compound; symmetry; theory; remark; result; experiment
NiMgP2O7; C2, #5; r2SCAN+U; -; "density 3.66 g cm⁻³; decomposition energy ΔE_d (compound minus competing phases) 1 meV per atom"; -
double perovskite WZnSr2O6; P2_1/c, #14; DFT (r2SCAN); -; "density 6.92 g cm⁻³; decomposition energy ΔE_d (compound minus competing phases) -12 meV per atom; cohesion energy 5.72 eV/atom"; -
Ti3O; Cmmm; DFT (r2SCAN); -; volume per atom 13.3 Å^3/atom; Ti3O (P-31c): volume 13.72 Å³/atom (diffraction)
double perovskite CrFePr2O6; -; DFT (r2SCAN); 4f moments left out; total magnetic moment per atom 0.20 μB per atom; -